Computed values

1. MnBrCl2 in Immm: r2SCAN+U magnetization M 0.00 μB per atom
2. K2RhO2 in Immm: DFT (r2SCAN) theoretical density 4.33 g/cm3, E_compound − E_competing phases 51 meV/atom, cohesive energy per atom 3.71 eV/atom, DOS at the Fermi level 0.26 per eV per atom
3. double perovskite Sr2NiTeO6 in C2/m: r2SCAN+U calculated energy band gap 2.96 eV [measured: optical gap 3.71 eV (from a Tauc plot for direct transitions, at 298 K, by diffuse reflectance, on a powder)]
4. (101) rutile MgF2 surface: DFT (r2SCAN) surface energy σ 0.90 J/m^2